With a calculation of Eu²⁺'s light (r²SCAN+U ΔSCF and a learned potential's force constants), we obtain for N1 O4 P1 Sr3 in Cc, No. 9 a luminescence bandwidth of divalent europium at 300 K of 252 meV.
With a calculation of Eu²⁺'s light (r²SCAN+U ΔSCF and a learned potential's force constants), we obtain for cubic K2SiF6 a luminescence bandwidth of divalent europium at 300 K of 282 meV.
Calculations on H2 Li1 Na1 in R-3m, No. 166 with a calculation of Eu²⁺'s light (r²SCAN+U ΔSCF and a learned potential's force constants) yield a luminescence bandwidth of divalent europium at 300 K of 352 meV.